Calculated properties

tetragonal ZrAl2Mn3 in P4/mmm
functional: HSE06
calculated E_gap: 0.00 eV

tetragonal Sr2AuSb in I4/mmm
functional: r²SCAN
calculated E_gap: 0.84 eV

hexagonal SrTe in P6_3/mmc, uniaxially strained by -1.2% along [11-20]
functional: GW (G₀W₀@r²SCAN)
calculated E_gap: 3.15 eV
expt.: unstrained SrTe (Fm-3m): smallest direct gap = 3.6 eV (optical spectroscopy)

monoclinic NaLiH4O2BrI in Pm, at a pressure of 2 GPa
functional: r²SCAN+D3(BJ)
calculated E_gap: 4.67 eV

orthorhombic BSeCl in Amm2
functional: HSE06+D3
calculated E_gap: 2.92 eV

wakefieldite (YVO4)
functional: TM
calculated E_gap: 2.98 eV
expt.: band gap = 3.8 eV

SrNiH6 in R-3m
functional: DD-r²SCANH
calculated E_gap: 3.83 eV

tetragonal FeMn4Ge3 in P4/mmm
functional: HSE06
calculated E_gap: 0.00 eV

hexagonal ScTlSSe in P-6m2
functional: r²SCAN+rVV10
calculated E_gap: 0.99 eV

trigonal Zr3TiIn2C2 in P3m1
functional: LDA
calculated E_gap: 0.00 eV

tetragonal K2HfCl4Br2 in I4/m
functional: r²SCAN+D3(BJ)-ATM
calculated E_gap: 4.21 eV

BeCu2Cl4 in I-42m, at 8 GPa
functional: HSE06
calculated E_gap: 4.30 eV